Calculated properties

PBE+D3(BJ) run on 2H-WSe2 in P63/mmc, No. 194, +3% uniaxial strain along [11-20] finished: theoretical Eg (direct) = 1.419 eV; vs experiment: unstrained WSe2 (P63/mmc): smallest direct gap = 1.69 eV (0 K, reflectance of the A exciton)